Calculated properties

Formula & Space group & System & Theory & Remark & Result & experiment \\
\hline
BiRbTe$_2$ & P6$_3$/mmc & - & DFT (PBEsol) & - & energy of formation -0.6 eV/atom & - \\
Se (selenium) & C2/m & at p = 4.5 GPa & PET-OMat-S (machine-learned potential) & doubtful: it relaxed to a cell whose proportions differ from the given one's by over 8% & volume 22 Å³/atom & Se (P21/c) at ambient pressure: volume = 29.25 Å³/atom (150 K, diffraction) \\
TiSi (titanium monosilicide) & Cmmm & - & PET-MAD-S 1.6 (machine-learned potential) & - & lowest optical phonon at the zone centre (negative if imaginary) 157.3 cm⁻¹ & - \\
In2Ga4ScAlSe12 & P1 & -0.75% biaxial strain in the (010) plane & PBEsol0 & - & calculated band gap 1.9 eV & - \\
AlMn$_7$Sc$_4$ & P$\bar{3}$m1 & uniaxial [11$\bar{2}$0] strain of -1% & r2SCAN meta-GGA & - & lattice constant a 4.864 Å; lattice constant c 8.285 Å; density 5.829 g/cm³; mean distance to the nearest neighbour 2.539 Å; shortest distance from Mn to its first shell of neighbours 2.336 Å; longest distance from Mn to its first shell of neighbours 3.033 Å & - \\
sidorenkite (MnNa$_3$CPO$_7$) & - & uniaxial [010] strain of +1.6% & DFT-LDA & - & largest spin moment on one atom 4.800 μB & - \\
PbSrRb$_2$Br$_6$ & P2$_1$/c & uniaxial [100] strain of -2.4% & PET-OMat-S (machine-learned potential) & - & energy relative to the unstrained cell 1.672 meV/atom; uniaxial stress, positive in tension -0.553 GPa & - \\
CdCu$_2$SiO$_4$ & P$\bar{3}$m1 & - & SevenNet-l3i5 (machine-learned potential) & without LO-TO splitting & top optical phonon 723 cm-1 & - \\